DFT results

PET-OMAD-S (machine-learned potential) predicts that the Zr-Pd compound Zr₃Pd₅ (space group P4/mmm) has a bulk modulus B of 149 GPa.
PET-MAD-S 1.6 (machine-learned potential) predicts that Zn₃MgS₂Te₂ (space group R3m) (remark: without LO-TO splitting) has a highest phonon wavenumber at q = 0 (without LO–TO splitting) of 331 cm^-1.
hybrid DFT (HSE06) predicts that the Cu-Ir-Zn compound Cu₃IrZn₈ (space group Pm3̄m) (remark: without LO-TO splitting) has a highest phonon wavenumber at q = 0 (without LO–TO splitting) of 204 cm^-1.
DFT (PBEsol) predicts that Ge3C2 (space group I-4m2) has a density of 5.647 g/cc, an avg. NN distance rNN of 2.017 Å, an a of 2.871 Å, a length of lattice vector c of 34.53 Å and an average distance from the Ge site to its first coordination shell of 2.374 Å.
PBEsol+DMFT gives Ni₇Si (nickel silicide) (space group Fm3̄m) a maximum PM-phase persistent d-shell moment of 0.262 Bohr magnetons, a largest instantaneous d-shell moment m_inst of 1.043 Bohr magnetons and an effective mass enhancement of 1.861.
SOGGA gives GaB₂NAs₂ (space group P3m1) a formation energy from the elements of -0.20 eV per atom.
DFT (PBEsol) predicts that SrMgLiSi₂ (strontium magnesium lithium silicide) (space group P4₂/mmc) has a volume of 21.2 Å3/atom.
HISS gives C6H6IN (space group P21/m) (remark: doubtful) an electron effective mass of 2.49 m_e.
DFT (r2SCAN) gives W₅Te₈ (tungsten telluride) (space group C2/m) a shortest W–neighbor distance in the first coordination shell of 2.649 Å and a longest W bond length in the first coordination shell of 3.034 Å.
DD-r2SCANH gives LiHfRhGe (lithium hafnium rhodium germanide) (space group F4̄3m) a calculated band gap Eg of 2.09 eV.
PET-OMAD-S (machine-learned potential) predicts that Ba₄N₂HCl (space group R3̄m) has a lowest Γ-point phonon frequency excluding acoustic modes (imaginary reported as negative) of 25.61 cm^-1.
r2SCAN+rVV10 gives Pb₂CdBr₆ (lead cadmium bromide) (space group P3̄1m) (uniaxial ε_[112̄0] = -1.5%, ε⊥ = 0) an E_strained − E_unstrained of 1.047 meV per atom and a uniaxial stress (tension positive) of -0.574 GPa.
DFT (PBEsol) predicts that BaSrZn₄O₆ (barium strontium zinc oxide) (space group C2/m) (remark: doubtful) has a hole effective mass (harmonic mean over directions) of 1.017 m_e.
DFT (PBEsol) gives NaScS₂ (sodium scandium sulfide) (space group R3̄m) a static εr of 15.5.
DFT (r2SCAN) predicts that the Ni-Ti compound NiTi (space group P3̄) (uniaxial strain ∥ [0001]: +0.5%) has a volume of 13.3 Å3/atom. Experiment gives unstrained NiTi (P-3) a volume of 13.66 Å³/atom (diffraction).
DFT (PBEsol) predicts that RhBiS (rhodium bismuth sulfide) (space group P2₁3) (external pressure of 3 GPa) has a volume of 18.8 Å3/atom.